CdSnO3 in R3c
functional: DFT-HSE06
cell parameter a: 5.515 Å
lattice constant c: 14.06 Å
ρ_calc: 7.509 g cm⁻³
⟨dNN⟩: 2.077 Å
average distance from Sn to its 6 nearest neighbors: 2.069 Å
lab value: CdSnO3 (perovskite type, Pnma): density 7.615 g/cm³ (X-ray cell volume)

stannite SnHgCu2Te4
functional: DFT-PBEsol
lowest ω_opt(Γ) (< 0 if imaginary): 36.15 cm^-1
phonon thermal conductivity along the c-axis at room temperature: 2.542 W/(m K)
mean phonon thermal conductivity κph at room temperature, excluding phonon-isotope scattering: 3.018 W/(m K)
lab value: thermal conductivity 1.1 W/(m K) (295 K, less the electrons' part, lattice part)